Calculated properties

## NaCa2Nb3O10 (P4/mmm, No. 123)
DFT-PBE results
ΔEf: -2.70 eV/atom

## HfVSi4 (Amm2, No. 38), under 10 GPa
SevenNet-0 (machine-learned potential) results
volume per atom: 13.9 Å³ per atom

## SbGaNAs (R3m, No. 160)
PBE+D3(BJ) results
volume per atom: 19.3 Å³ per atom

## SiTeO4 (Cmmm)
SevenNet-l3i5 (machine-learned potential) results
ΔEf: -1.54 eV/atom

## W2MoS6, two-dimensional crystal, uniaxial strain of +2.4% in the sheet plane, transverse to the shortest primitive vector, no Poisson relaxation
DFT-PBE results
ΔE vs. the undeformed cell: 7.306 meV/atom
in-plane uniaxial stress (+ tensile, − compressive): 3.250 N/m

## B2 RuGa (Pm-3m)
DFT-r2SCAN results
volume per atom: 13.5 Å³ per atom
experimental value: volume 13.64 Å³/atom (diffraction)

## BaTiO3 (Amm2)
rigid-ion Morse (force field) results
remark: doubtful
total energy with respect to the C2221 structure: -29.95 meV/atom

## Cd2InGa3O8 (R-3m), +1.2% biaxial strain in the (0001) plane
MACE-MPA-0 (machine-learned potential) results
ΔE vs. the undeformed cell: 2.728 meV/atom
average of the two in-plane principal stresses (tension taken as positive): 2.875 GPa